Calculations on CaSeO3 (P21/c) with HSE06 hybrid DFT yield a calculated band gap of 5.82 eV.
With HSE06 hybrid DFT, we obtain for Hg3AsBr3 (Pnma) a calculated band gap of 1.64 eV.
With GW (G₀W₀@r²SCAN), we obtain for KC6O3NH4 (#14) a calculated band gap of 5.27 eV.
Calculations on HfSi2O6 (#15) with TASK yield a calculated band gap of 7.10 eV.
In experiments on Ag2SrSiS4 (tetragonal, I-42m), the band gap is 2.08 eV. With DD-r²SCANH with spin-orbit coupling, we obtain for Ag2SrSiS4 (#23) a calculated band gap of 2.17 eV.
Calculations on Ag3AlF6 (C2/m) with HSE06 hybrid DFT yield a calculated band gap of 3.18 eV.
Calculations on CaSbS2Br (#12) with HSE06 hybrid DFT yield a calculated band gap of 2.28 eV.
In experiments on CdGeAs2 (I-42d), the band gap is 0.53 eV. With G0W0 with spin-orbit coupling, we obtain for chalcopyrite cadmium germanium diarsenide (#122) a calculated band gap of 0.37 eV.
With HSE06 hybrid DFT, we obtain for K3PtH5 (P4/mbm) a calculated band gap of 4.16 eV.
When Mg2Si (Fm-3m) is measured, the band gap is 0.77 eV (antifluorite, 0 K, indirect). Calculations on dimagnesium silicide (#225) (start: r²SCAN) with GW (G₀W₀@r²SCAN) yield a calculated band gap of 0.82 eV.
With r2SCAN meta-GGA, we obtain for intermetallic CaGa2 (#194) (no spin) a calculated band gap of 0.00 eV.
Calculations on K2GeSe3 (P-1) with HSE06 hybrid DFT yield a calculated band gap of 2.70 eV.